PdAs<sub>2</sub> [Pa-3, no. 205] was studied in DFT-PBEsol, where its volume equals 17.9 Å³ per atom. In experiments on it, the volume is 17.87 Å³/atom (diffraction). Within PET-OMat-S (machine-learned potential), S<sub>Cd</sub> (q = 0) in HgCdSTe [P3m1, no. 156] (36-atom cell, from the pure elements) is found to have a formation energy E<sub>f</sub> of 2.18 eV.